Simulation summary

According to PET-MAD-S 1.6+D3(BJ) (machine-learned potential), monoclinic zirconium sulfide ZrS3 (#11) has a mean atomic volume of 20.8 A^3/atom.
At the r2SCAN+D3(BJ)-ATM+SOC level, tetragonal intermetallic CaMgAg4Au (#119) shows a mean atomic volume of 19.3 A^3/atom.
According to DFT (r2SCAN), hexagonal strontium copper phosphide SrCuP (#187) has a mean atomic volume of 20.8 A^3/atom.
According to DFT (r2SCAN), cubic intermetallic MgCu2In (#225) has a mean atomic volume of 15.6 A^3/atom.
At the SevenNet-0 (machine-learned potential) level, rhombohedral scandium indium selenide ScInSe2 (#160) shows a mean atomic volume of 26.3 A^3/atom.
At the hybrid DFT (HSE06) level, CsRbAg6Te3S (Cm) shows a mean atomic volume of 37.9 A^3/atom.
According to DFT (r2SCAN), tetragonal intermetallic ZrIr2 (#141) has a mean atomic volume of 16.2 A^3/atom. Experiment gives ZrIr2 (Fd-3m) a volume of 16.61 Å³/atom (diffraction).
At the rev-vdW-DF2 level, monoclinic Ge2BiSb3Te8 (#6) shows a mean atomic volume of 31.5 A^3/atom.
According to MACE-MPA-0 (machine-learned potential), rhombohedral intermetallic Co4PtNi3 (#160) has a mean atomic volume of 11.8 A^3/atom.
At the PET-OMAD-S (machine-learned potential) level, cubic intermetallic HfZrMoZn (#216) shows a mean atomic volume of 17.7 A^3/atom.
According to AM05, CdPbAsSb (I212121) has a mean atomic volume of 32.9 A^3/atom.
At the DFT (r2SCAN) level, tetragonal intermetallic Sc4ZrAg (#123) shows a mean atomic volume of 23.1 A^3/atom.
According to r2SCAN+SOC, ZrTiSn (P4/nmm) has a mean atomic volume of 21.0 A^3/atom.
According to DFT (r2SCAN), orthorhombic hafnium oxide HfO2 (#31) has a mean atomic volume of 11.0 A^3/atom. As measured, HfO2 (P21/c) has a volume of 11.53 Å³/atom (diffraction).
According to DFT (PBEsol), Zr4Pd4Cu4Ga2AlIn (I-42m) has a mean atomic volume of 15.8 A^3/atom.
According to DFT (r2SCAN), trigonal lanthanum rhodium oxide LaRh2O6 (#162) has a mean atomic volume of 13.3 A^3/atom.
At the PET-OMat-S+D3(BJ) (machine-learned potential) level, trigonal InSbSSe2 (#156) shows a mean atomic volume of 24.9 A^3/atom.
According to DFT (r2SCAN), TaW5 (C2/m) has a mean atomic volume of 16.2 A^3/atom.
At the DFT (r2SCAN) level, orthorhombic calcium palladium oxide CaPdO3 (#63) shows a mean atomic volume of 11.3 A^3/atom.
According to DFT (PBEsol), orthorhombic intermetallic Co2PtNi4 (#44) has a mean atomic volume of 11.2 A^3/atom.
At the MACE-MPA-0+D3(BJ) (machine-learned potential) level, monoclinic Sb6Se6TeS2 (#8) shows a mean atomic volume of 26.4 A^3/atom.
According to PET-OMAD-S (machine-learned potential), orthorhombic intermetallic Li4CaSc3 (#65) has a mean atomic volume of 22.3 A^3/atom.
According to DFT (r2SCAN), monoclinic intermetallic Sc3Au2Al3Zn (#8) has a mean atomic volume of 18.0 A^3/atom.
At the PET-OMat-S (machine-learned potential) level, Cu6Zn5Ge (P2/m) shows a mean atomic volume of 13.2 A^3/atom.
At the DFT (PBEsol) level, trigonal intermetallic Y3PdAg2 (#164) shows a mean atomic volume of 22.2 A^3/atom.
At the DFT (r2SCAN) level, rhombohedral La2PTe (#160) shows a mean atomic volume of 31.1 A^3/atom.
According to DFT (PBEsol), NaAg2TlSe2 (P-3m1) has a mean atomic volume of 23.4 A^3/atom.
At the DFT (r2SCAN) level, orthorhombic intermetallic Fe6Co6NiPt (#38) shows a mean atomic volume of 11.7 A^3/atom.
According to rev-vdW-DF2, monoclinic Ge2TeSe4S2 (#8) has a mean atomic volume of 23.7 A^3/atom.
According to DFT (PBEsol), monoclinic K2IrCl2Br4 (#12) has a mean atomic volume of 27.8 A^3/atom.
At the DFT (r2SCAN) level, tetragonal InAl4N4As (#82) shows a mean atomic volume of 13.3 A^3/atom.
According to rev-vdW-DF2, rhombohedral ordered Ta0.25Nb0.75S2 (#160) has a mean atomic volume of 19.3 A^3/atom.